TiCuZnSn in Pmmm / DFT-r2SCAN (remark: without LO-TO splitting) / top optical phonon: 286 cm⁻¹
CoRuHf$_4$ in I422 / DFT-HSE06 / calculated band gap: 0.00 eV
KCsSbH in P3m1 / DFT-PBEsol (remark: without LO-TO splitting) / top optical phonon: 1600 cm⁻¹
BiAs$_3$S$_6$ in P2$_1$/m / r2SCAN+D3(BJ) / energy of formation: -0.25 eV per atom
Zn$_2$PCl$_2$ in C2/m / DFT-r2SCAN (remark: without LO-TO splitting) / top optical phonon: 439 cm⁻¹
V$_5$Ge in Cmmm, P = 10 GPa / DFT-r2SCAN / volume: 12.7 Å³ per atom
ZnAg in P4/nmm / rev-vdW-DF2 (remark: doubtful) / mean Fermi velocity: 11.46 10⁵ m/s
SnZn$_5$Si in P4/mmm / vdW-DF / density of states within about 0.2 eV of the Fermi level: 0.340 states/eV per atom
6H-zinc sulphide / PBEsol+D3 / volume: 19.1 Å³ per atom [expt.: ZnS (8-layer polytype, P63mc): volume 19.71 Å³/atom (diffraction)]
Ga$_2$PtRu in P4/mmm / PET-OMat-S (machine-learned potential) / volume: 14.4 Å³ per atom
MgCa$_2$S$_3$ in P$\bar{3}$m1 / DFT-PBEsol / elastic Debye temperature: 478.0 K
AgTi$_2$Zr in P4/mmm / r2SCAN+rVV10 / energy of formation: 0.04 eV per atom